Calculated properties

DFT-LDA gives Al3P2As (Imm2) a B0 of 85 GPa. DFT (PBEsol) predicts that B2 ZnAg has a B0 of 117 GPa. DFT (PBE) gives InGaAlP3 (P3m1) a B0 of 72 GPa. MACE-MPA-0 (machine-learned potential) predicts that W2GeSi3 (Cm) has a B0 of 273 GPa. rigid-ion Morse (force field) gives Li2Sc2SiGe3O12 (P1) a B0 of 96 GPa. PET-OMat-S (machine-learned potential) gives TaVN2 (Pmm2) a B0 of 332 GPa. PET-MAD-S 1.6 (machine-learned potential) gives niobium phosphide (I4_1md) a B0 of 169 GPa. In the lab, it shows a bulk modulus of 207 GPa (synchrotron XRD in a diamond anvil cell). MACE-MPA-0 (machine-learned potential) gives Li4SnO4 (P-1) a B0 of 74 GPa. MACE-MPA-0 (machine-learned potential) predicts that HgB2TiO6 (R-3) has a B0 of 112 GPa. MACE-MPA-0+D3(BJ) (machine-learned potential) gives Ce3HfO8 (C2/m) a B0 of 197 GPa. PET-MAD-S 1.6 (machine-learned potential) predicts that InAl2P3 (P3m1) has a B0 of 74 GPa. DFT (PBEsol) predicts that rock-salt scandium antimonide has a B0 of 72 GPa. In experiments on it, the bulk modulus is 58 GPa.